DFT results

| crystal | space group | case | method | result | measured |
|---|---|---|---|---|---|
| germanium(IV) nitride | C2/m, #12 | start: r²SCAN | G0W0@r2SCAN | lowest direct r2SCAN+G0W0 bandgap 2.96 eV; minimum direct gap minus fundamental gap from G0W0 on top of r2SCAN 0.14 eV | - |
| MnP2O7 | C2, #5 | - | r2SCAN+U | net spin moment 0.0 Bohr magnetons per atom | - |
| PbTaSe2 | P-6m2 | - | r2SCAN+rVV10 | formation enthalpy -0.8 eV per atom | - |
| LiCl·6H2O | R-3 | - | r2SCAN+D3 | density 1.55 g cm⁻³; ΔE vs. competing phases 28 meV/atom | - |
| LiBeBO3 | C222_1, #20 | - | DFT-r2SCAN | volume 7 Å3/atom | LiBeBO3 (P-1): volume 8.54 Å³/atom (293 K, diffraction) |
| Sr2VN3 | C2/c, #15 | - | DFT-r2SCAN | density 4.62 g cm⁻³; ΔE vs. competing phases -206 meV/atom; cohesive energy per atom 5.13 eV per atom | - |
| SrLaCoO4 | P-1, #2 | - | r2SCAN+U | density 6.34 g cm⁻³; ΔE vs. competing phases -21 meV/atom | - |
| K3YF6 | P21/c | - | DFT-r2SCAN | formation enthalpy -3.6 eV per atom | - |